DFT results

Calculations on Cu2NiPt in P4/mmm with PET-OMat-S (machine-learned potential) yield a mean atomic volume of 13 Å3/atom. Calculations on CoRh2Ru2 in Immm with PBEsol yield a mean atomic volume of 13 Å3/atom. With PET-OMat-S+D3(BJ) (machine-learned potential), we obtain for B3 MgS a mean atomic volume of 22 Å3/atom. Experimentally, MgS (Fm-3m) has a volume of 17.61 Å³/atom (diffraction). Calculations on Cd4Mg3S5Se2 in R3m with HSE06 yield a theoretical minimum vertical band gap of 2.572 eV. Calculations on Zn2Ni4ScYSr2 in C222 with PET-OMat-S (machine-learned potential) yield a bulk modulus B of 63 GPa. With WC, we obtain for PtS in P42/mmc (-0.5% uniaxial strain along [100]) a mean atomic volume of 18 Å3/atom. In experiments on unstrained PtS (P42/mmc), the volume is 18.36 Å³/atom (diffraction). Calculations on MgRb2GeTe4 in I-42m ((100) in-plane biaxial strain of -0.8%) with PBEsol yield a lowest zone-center optical phonon frequency (negative if imaginary) of 42.47 cm-1. With LDA (VWN), we obtain for GaAlTi6C2 in Fm-3m an average DOS within approximately ±0.4 eV of the Fermi level of 0.689 states/eV per atom. With PET-OMat-S (machine-learned potential), we obtain for Nb4SiGeC2 in P-6m2 a lowest zone-center optical phonon frequency (negative if imaginary) of 94.64 cm-1. With HSE06, we obtain for Pd2Pt in Cmcm (uniaxial strain ∥ [001]: -4.5%) a theoretical E_gap of 0.0 eV. Calculations on Zn2Pd in P-3m1 with r2SCAN yield a lowest zone-center optical phonon frequency (negative if imaginary) of 93.83 cm-1. Calculations on Tl2SeSO5 in P1 with GW (G₀W₀@HSE06) yield a theoretical minimum vertical band gap of 5.684 eV. Calculations on r-BN in R3m ((0001) in-plane biaxial strain of -0.75%) with GFN1-xTB (tight binding) yield a mean atomic volume of 9 Å3/atom. Experiment gives unstrained BN (F-43m) a volume of 5.91 Å³/atom (diffraction). Calculations on Mo3Nb5 in P4/mmm (at 3 gigapascals) with r2SCAN (remark: without LO-TO splitting) yield a highest Γ-point phonon frequency of 257 cm-1. With PET-OMat-S (machine-learned potential), we obtain for InAgAu2Pd in P3m1 a formation energy of -0.1 eV/atom. Calculations on HgMnCl2 in C2/m ((010) in-plane biaxial strain of +2.4%) with LDA yield a theoretical E_gap of 0.5 eV. With r2SCAN, we obtain for Cd2Sb2O7 in C2/m a lowest zone-center optical phonon frequency (negative if imaginary) of 72.20 cm-1, an average high-frequency dielectric constant of 3.732 and a directionally averaged long-wavelength refractive index of 1.932. With GW (G₀W₀@r2SCAN), we obtain for LiNa2BrI2 in Cmcm a theoretical E_gap of 6.2 eV. With PBEsol, we obtain for Y2ScInN4 in P4mm (-1% biaxial strain in the (001) plane) a total energy per atom referenced to zero strain of 2.815 meV/atom and a mean in-plane stress σ∥ (positive = tensile) of -3.297 GPa. Calculations on PdZr2Sb3 in P-4m2 with WC yield an average DOS within approximately ±0.2 eV of the Fermi level of 0.548 states/eV per atom. With PET-OMAD-S (machine-learned potential), we obtain for Au2SrBaP2 in P-3m1 a stiffness matrix element C44 of 33.30 GPa, a νH of 0.250, a longitudinal sound speed in the polycrystalline material of 3.872 km/s, a transverse sound velocity vt of the polycrystalline aggregate of 2.235 km/s and a Debye temperature ΘD from the average sound velocity of 257.4 K. Calculations on SnAu2Zn in Fm-3m (constrained to the MgAu2Sn lattice) with HISS+SOC yield a theoretical E_gap of 0.0 eV. Calculations on Zr4Ti4Si3Ge in I4mm with PET-OMAD-S (machine-learned potential) yield a mean atomic volume of 17 Å3/atom. With PET-OMat-S (machine-learned potential), we obtain for Ti2Se3 in R-3c a lowest zone-center optical phonon frequency (negative if imaginary) of 88.49 cm-1.